DFT results

chalcopyrite AgInSe2 [I-42d], -3% uniaxial strain along [110] by HSE03 -> calculated E_gap 0.8 eV [experiment: unstrained AgInSe2 (chalcopyrite, I-42d): band gap = 1.24 eV (direct)]
Ba2YAg5S6 [C2/m], under biaxial strain of -0.5% in the (010) plane by DFT-PBEsol -> calculated E_gap 1.1 eV
BaAlIn3 [I4mm] by DFT-PBEsol -> calculated E_gap 0.0 eV
Ga2SeTe2 [Imm2] by DFT-HSE06 -> calculated E_gap 2.0 eV [experiment: Ga2SeTe2 (defect zincblende with ordered vacancy planes, F-43m): band gap = 1.22 eV (optical transmission and reflectance)]
AlBAs2 [R3m], 5 GPa by PBE0 -> calculated E_gap 1.8 eV
GaB4N3P2 [Imm2] by DFT-PBEsol -> calculated E_gap 0.8 eV
CdPbSTe [Pmm2] by DFT-HSE06 -> calculated E_gap 0.5 eV
GaSF [R3m], 2 GPa by HSE06+D3 -> calculated E_gap 4.7 eV